DFT results

Compound & Symmetry & Method & Calculated E$_{gap}$ [eV] & lab value \\
\hline
Ag2CdSiS4 & I-42m & HSE06 hybrid DFT & 2.10 & Ag2CdSiS4 (Pmn21): band gap = 2.56 eV (powder, diffuse reflectance) \\